| compound | space group | case | observed | theory | theoretical smallest direct gap [eV] |
|---|---|---|---|---|---|
| SrCaO2 | P-6m2 | on the lattice of BaCaO2 | - | GW (G0W0@PBE) | 4.129 |
| ordered Ga0.75Al0.25P0.5As0.5 | Amm2 | uniaxially strained by +2.4% along [010], zero transverse strain | - | HSE06@PBE | 1.549 |
| ordered W0.5Mo0.5O3 | P4mm | +2% (001) biaxial strain | - | HSE06@PBE | 1.776 |
| ZnO | P42/mnm | - | ZnO (P63mc): band gap = 3.37 eV (powder, 10 K, photoluminescence) | revPBE+D3(BJ) | 0.887 |